[MS2] body-centered cubic Mo: lattice constant a = 3.141 Å; vs measured: a = 3.146 Å (X-ray powder camera)
[optB86b-vdW] CuMnO2 [C2/m]: lattice constant a = 5.555 Å, lattice constant b = 2.866 Å, lattice constant c = 5.905 Å, cell angle β = 103.53 degrees; vs measured: a = 5.592, b = 2.883, c = 5.892 Å (on the paper's own axes)
[r2SCAN+D4] EuCdGeS4 [Ama2]: lattice constant a = 10.164 Å, lattice constant b = 10.090 Å, lattice constant c = 6.454 Å
[optB86b-vdW] zinc-blende ZnSe [F-43m]: lattice constant a = 5.691 Å; vs measured: a = 5.66 Å (cF8)
[r2SCAN+rVV10] TmAu2 [I4/mmm]: lattice constant a = 3.645 Å, lattice constant c = 8.877 Å; vs measured: a = 3.648, c = 8.9 Å (MoSi2 type)
[rev-vdW-DF2] phenacite-type Ge3N4: lattice constant a = 8.093 Å, lattice constant c = 3.100 Å; vs measured: a = 8.032 Å (powder diffraction)
[r²SCAN] Li2In2SiS6 [Cc]: lattice constant a = 12.170 Å, lattice constant b = 7.077 Å, lattice constant c = 12.150 Å, cell angle β = 110.04 degrees; vs measured: a = 12.074, b = 7.022, c = 12.08 Å (single crystal, 296 K, single-crystal diffraction, on the paper's own axes)
[revTPSS] NbI5 [P-1]: lattice constant a = 7.293 Å, lattice constant b = 7.836 Å, lattice constant c = 10.513 Å, cell angle α = 109.51 degrees, cell angle β = 91.16 degrees, cell angle γ = 115.86 degrees; vs measured: a = 7.591, b = 10.322, c = 6.977 Å (X-ray diffraction, on the paper's own axes)